cubic ReO3 (Pm-3m): calculated and measured properties

Poisson's ratio
- calculated, DFT (PBE): 0.276
- calculated, optB88-vdW: 0.278
- calculated, SG4: 0.282
- calculated, PET-OMAD-S (machine-learned potential): 0.272
- calculated, DFT (PBEsol): 0.285
- calculated, PET-MAD-S 1.6 (machine-learned potential): 0.281
- calculated, DFT (r2SCAN): 0.281
- calculated, r2SCAN+SOC: 0.279
- expt.: 0.212 (cubic, 300 K, Hill average from single-crystal elastic constants, ultrasonic pulse)
- expt.: 0.235 (cubic, 293 K, Hill average from single-crystal elastic constants, resonance)

Band gap
- calculated, RPBE: 0.00 eV
- calculated, MS-B86bl: 0.00 eV
- calculated, hybrid DFT (HSE06): 0.00 eV
- calculated, DFT (PBEsol): 0.00 eV
- calculated, SG4: 0.00 eV
- calculated, PBE+SOC: 0.00 eV
- calculated, TPSS: 0.00 eV
- calculated, vdW-DF: 0.00 eV
- calculated, DFT (r2SCAN): 0.00 eV
- calculated, BLYP+U: 0.00 eV
- calculated, DFT (PBE): 0.00 eV
- calculated, DFT-LDA: 0.00 eV
- calculated, HSEsol: 0.00 eV
- calculated, SOGGA: 0.00 eV
- expt.: 0 eV (a metal, no gap)

C11
- calculated, DFT (PBEsol): 658.2 GPa
- calculated, optB88-vdW: 633 GPa
- calculated, PET-MAD-S 1.6 (machine-learned potential): 619.4 GPa
- calculated, DFT (PBE): 621.6 GPa
- calculated, r2SCAN+SOC: 674.9 GPa
- calculated, PET-OMAD-S (machine-learned potential): 642 GPa
- calculated, DFT (r2SCAN): 684 GPa
- expt.: 570 GPa (ReO3 type, single crystal, 303 K, free vibration resonance)